Within MACE-MPA-0 (machine-learned potential), BaPbHf₂O₆ (P4/mmm) (remark: without LO-TO splitting) is found to have a highest Γ-point phonon frequency of 737 cm⁻¹.
CdZnSeTe (P3m1) (+1.6% axial strain in the [11-20] direction) was studied in PET-OMAD-S (machine-learned potential) (remark: without LO-TO splitting), where its highest Γ-point phonon frequency equals 183 cm⁻¹.
Within PET-OMat-S (machine-learned potential), InGaAlSb3 (Imm2) (+4.5% shear strain between [010] and [100]) (remark: without LO-TO splitting) is found to have a highest Γ-point phonon frequency of 304 cm⁻¹.
HfTi₂N₃ (P-3m1) was studied in PET-MAD-S 1.6 (machine-learned potential) (remark: without LO-TO splitting), where its highest Γ-point phonon frequency equals 561 cm⁻¹.
Within SevenNet-0 (machine-learned potential), ScBa₂BiO₆ (P4/mmm) (remark: without LO-TO splitting) is found to have a highest Γ-point phonon frequency of 528 cm⁻¹.
SnBi (I-4m2) (+3.6% biaxial strain in the (100) plane) was studied in PBE (remark: without LO-TO splitting), where its highest Γ-point phonon frequency equals 76 cm⁻¹.
Within MACE-MPA-0 (machine-learned potential), HfCr₅CN₅ (P3m1) (remark: without LO-TO splitting) is found to have a highest Γ-point phonon frequency of 555 cm⁻¹.
Within LDA, zincblende InP (F-43m) ((001) in-plane biaxial strain of +1%) (remark: without LO-TO splitting) is found to have a highest Γ-point phonon frequency of 305 cm⁻¹. When unstrained InP (zinc blende, F-43m) is measured, the highest zone-centre phonon is 302 cm⁻¹ (confocal micro-Raman).